Calculated properties

compound; space group; system; functional; remark; result; experiment
ordered Ba0.5Sr0.5HfO3; P4/mmm; uniaxial [010] strain of +2%; SevenNet-0 (machine-learned potential); -; "strain energy 4.189 meV atom⁻¹; uniaxial stress (+ tensile, − compressive) 4.627 GPa"; -
MgS; P3m1; (0001) in-plane biaxial strain of +1%; r2SCAN meta-GGA; without LO-TO splitting; ω_max(Γ) 419 1/cm; unstrained MgS (Fm-3m): highest zone-centre phonon = 240 cm⁻¹ (infrared spectroscopy)
L12 NbZn3; Pm-3m; -; DFT (PBE); -; "mass density 7.861 g/cm3; mean nearest-neighbor separation 2.784 angstrom; unit-cell parameter a 3.938 angstrom; average nearest-neighbor distance at the 12-coordinate Nb site 2.784 angstrom"; a = 3.932 Å (Cu3Au type)
body-centered cubic Ni; -; -; DFT-LDA; -; atomic volume 10 A^3/atom; Ni (Fm-3m): volume = 10.94 Å³/atom (293 K, diffraction)
ordered In0.25Sc0.75N; P-6m2; sheared by +2.25% between the [11-20] and [0001] axes; DFT (PBE); -; "mean nearest-neighbor separation 2.161 angstrom; shortest N–neighbor distance in the first coordination shell 2.161 angstrom; maximum first-shell bond length around nitrogen 2.407 angstrom"; -
Pb2CuWO6; I4/m; -; DFT (PBEsol); -; "DOS near E_F (about ±0.2 eV) 0.118 states/eV per atom; spin polarization near the Fermi level 43.79 %; maximum spin magnetic moment on a single atom 0.471 μ_B"; -
MnSe; P6_3/mmc; under uniaxial strain of +1% in the [0001] direction, other dimensions fixed; DFT-LDA; -; maximum spin magnetic moment on a single atom 3.704 μ_B; -
CuIn2; Amm2; pressure: 2 GPa; DFT-LDA; -; DOS near E_F (about ±0.2 eV) 0.378 states/eV per atom; -
W2MoSe9; Cmmm; -; WC; -; atomic volume 32 A^3/atom; -
SrPbZrSnO6; Pm; -; SevenNet-l3i5 (machine-learned potential); -; atomic volume 15 A^3/atom; -
AgGaSSe; I212121; -; rSCAN; -; calculated smallest valence-to-conduction band gap at the same k-point 0.942 eV; AgGaSSe (alloy, I-42d): band gap = 2.33 eV (nanostructure, UV-vis absorption edge extrapolation)
zinc-blende CdSe; F-43m; -; PBE0; -; calculated smallest valence-to-conduction band gap at the same k-point 1.809 eV; band gap = 1.7 eV (zincblende, 300 K)
Ti5NiGe3Si3; Imm2; -; SevenNet-l3i5 (machine-learned potential); doubtful: it relaxed to a cell whose proportions differ from the given one's by over 8%; lowest ω_opt(Γ) (< 0 if imaginary) -79.25 1/cm; -
La2YLuO6; P3m1; -; SevenNet-l3i5 (machine-learned potential); -; lowest ω_opt(Γ) (< 0 if imaginary) 53.36 1/cm; -
Sr2RuSnO6; C2/m; sheared by +4.5% between the [010] and [001] axes; DFT (PBEsol); -; net magnetic moment μ 0.2 μB/atom; -
Ag5CuSn2; Pmm2; uniaxial [100] strain of -3%; PBE+D3(BJ); -; DOS near E_F (about ±0.2 eV) 0.276 states/eV per atom; -
MgHg2STe2; P3m1; -; MACE-MPA-0 (machine-learned potential); -; atomic volume 33 A^3/atom; -
CuInSn; P3m1; -; DFT (PBE); -; "unit-cell parameter a 3.503 angstrom; unit cell dimension c 6.231 angstrom; mass density 7.452 g/cm3; mean nearest-neighbor separation 2.723 angstrom"; -
ordered InTe0.5S0.5; Fmmm; (100) in-plane biaxial strain of -1%; r2SCAN meta-GGA; -; "maximum first-shell bond length around sulfur 2.505 angstrom; lattice strain Δd/d_0 of the (100) planes 0.416 %"; -
NbW3S3Se5; Cm; -0.5% uniaxial strain along [001]; PBE+D3(BJ); doubtful; DOS near E_F (about ±0.4 eV) 0.269 states/eV per atom; -
Cu3GeO4; C2/m; -; rev-vdW-DF2; -; DOS near E_F (about ±0.4 eV) 0.403 states/eV per atom; -
Pd3TeSe5; P3m1; -; DFT-LDA; doubtful: it includes the strain energy of another functional's geometry; E_form -0.3 eV/atom; -
Si4N4SO; Cm; -; SCAN; doubtful; hole effective mass (harmonic mean over directions) 2.215 mₑ; -
PbSn4S5; I4/mmm; uniaxial [110] strain of -1%; MACE-MPA-0 (machine-learned potential); -; atomic volume 25 A^3/atom; -